DFT results

Experimentally, unstrained SiO2 (C2/c) has a volume of 17.22 Å³/atom (diffraction). At the non-SCC DFTB (tight binding) level, monoclinic SiO$_{2}$ (silicon(IV) oxide) (C2/c) (-0.8% biaxial strain in the (010) plane) shows an average volume per atom of 13.6 Å3/atom.
As measured, unstrained TiO2 (P42/mnm) has a volume of 10.39 Å³/atom (300 K, diffraction). At the PBEsol level, rutile titanium(IV) oxide (P4$_{2}$/mnm) (-2.4% biaxial strain in the (100) plane) shows an average volume per atom of 10.2 Å3/atom.